First-principles data

L12 Pt3Ni was studied in r2SCAN (remark: doubtful), where its magnetic moment per atom equals 0.5 Bohr magnetons per atom.
RbPBr6 (No. 12) ((001) biaxial strain, ε = +3%) was studied in LDA, where its energy relative to the unstrained structure equals 3.143 meV/atom and its mean in-plane stress σ_∥ (positive = tensile) equals 0.518 GPa.
Within SevenNet-l3i5 (machine-learned potential), Ni3Sn (P63/mmc) (-0.8% biaxial strain in the (10-10) plane) is found to have a V/N of 13 A^3/atom. As measured, unstrained Ni3Sn (P63/mmc) has a volume of 12.89 Å³/atom (diffraction).
MoVZr (No. 156) was studied in HSE06, where its V/N equals 17 A^3/atom.
PdCaP (No. 194) was studied in PBEsol (remark: without LO-TO splitting), where its ω_max(Γ) equals 343 cm-1.
CuAgZr (No. 107) was studied in WC, where its N(E) within ~0.2 eV of E_F equals 0.542 states/eV per atom and its average electron speed at the Fermi level equals 2.812 10⁵ m/s.
Ru2HfGe (No. 225) was studied in PBEsol, where its B_0 equals 238 GPa.
Ga3BP4 (Cm) was studied in PBEsol, where its hole conductivity effective mass (directional harmonic mean) equals 0.292 mₑ, its VRH shear modulus G equals 63.28 GPa, its VRH Young's modulus equals 155.7 GPa, its highest phonon frequency at q = 0 for the cell used in the calculation equals 615.6 cm-1, its mixing energy relative to BP and GaP in the P63mc structure equals 159.1 meV/atom and its Poisson's ratio (Hill) equals 0.230.